First-principles data

U₃Si (I4/mcm) by DFT (PBEsol) -> energy of formation -0.24 eV/atom; vs measured: formation enthalpy = -22 kcal/mol (298 K)
chalcopyrite CdGeP₂ (I-42d) by OFR2 -> lattice constant a 5.735 Å, lattice constant c 10.805 Å; vs measured: a = 5.741, c = 10.775 Å